Calculated properties

## NbTi5Si6 (Immm), Al substituting for Si (site 1 of 3), 1 in 12
optB88-vdW results
density of states within about 0.4 eV of the Fermi energy: 0.591 states/eV per atom

## NiFe, (110) surface slab, approximately 10 Å thick, {110} in cubic notation, with manganese replacing the outermost iron
vdW-DF-cx results
density of states within about 0.2 eV of the Fermi energy: 0.915 states/eV per atom
spin polarisation near the Fermi level: -62.35 %
maximum local spin moment: 3.949 μ_B

## AcZnAsO(100) slab (P4/nmm), thickness t = 8.3 Å
HSE06 hybrid DFT results
calculated smallest direct gap: 1.728 eV

## Ti5Ge3 (P63/mcm)
OFR2 results
density of states within about 0.4 eV of the Fermi energy: 0.723 states/eV per atom

## Zn6InGa8 (R-3)
PET-MAD-S 1.6 (machine-learned potential) results
cell volume per atom: 17.6 A^3/atom

## YCu2O4 (C2/c), Cd substituting for Cu, 1 in 8
r2SCAN meta-GGA results
density of states within about 0.4 eV of the Fermi energy: 0.124 states/eV per atom
spin polarisation near the Fermi level: 52.55 %
total spin moment ms of the cell: 3 μ_B
maximum local spin moment: 0.578 μ_B

## CdAg5Al10 (Imm2), intermediate defect pair
DFT-LDA results
remark: doubtful: it includes the strain energy of another functional's geometry
energy change ΔE on forming the pair from isolated defects: -0.027 eV

## Zr5TiN6 (P-3m1), neutral O_{i}, 36-atom host supercell, chemical potentials taken from the elemental phases
r²SCAN+rVV10 results
ΔEf: -0.73 eV

## Ni3Cu2Ga(11-20) slab (P-3m1), thickness t = 7.9 Å
DFT-LDA results
remark: doubtful: it includes the strain energy of another functional's geometry
surface formation energy: 2.11 J/m2

## Ga2Te5 (I4/m), Mo_{Te} (4-fold site), 1 out of 20
r2SCAN meta-GGA results
calculated largest spacing between adjacent energy levels near the Fermi level: 1.124 eV
calculated energy gap between occupied and unoccupied states: 1.124 eV
measured: Ga2Te5 (I4/m): smallest direct gap = 1.36 eV (film, optical absorption corrected for scattering)

## BaPdLiZn (R3m)
HSE06 hybrid DFT results
cell volume per atom: 25.1 A^3/atom

## Ca4GeTe3Se2 (P1)
DFT (PBEsol) results
directional harmonic mean hole mass ⟨1/mh*⟩⁻¹: 0.635 m_e
mixing energy relative to Ca4GeSe5 and Ca4GeTe5 in the I4 structure: 23.12 meV per atom

## CoPd3 (P4/mmm), Pt substituting for Pd (next to 12 Pd), 1 in 24
HSE06 hybrid DFT results
density of states within about 0.4 eV of the Fermi energy: 0.344 states/eV per atom
spin polarisation near the Fermi level: -21.82 %
total spin moment ms of the cell: 24.69 μ_B
maximum local spin moment: 2.448 μ_B

## Ru3Ir2NiAl2(110) slab (P4/mmm), thickness t = 9.6 Å
HISS results
density of states within about 0.2 eV of the Fermi energy: 0.634 states/eV per atom

## Mg3Ru2PtSn3 (P-62m)
DFT (PBEsol) results
C44: 45.93 GPa
Hill-averaged Poisson ratio: 0.308
polycrystalline longitudinal elastic wave velocity vl: 4.639 km s⁻¹
transverse elastic wave velocity in the polycrystal: 2.445 km s⁻¹
θD from elastic constants: 313.6 K

## BaSr3SeTe3 (Amm2)
PET-OMAD-S (machine-learned potential) results
transverse elastic wave velocity in the polycrystal: 2.044 km s⁻¹
θD from elastic constants: 205.0 K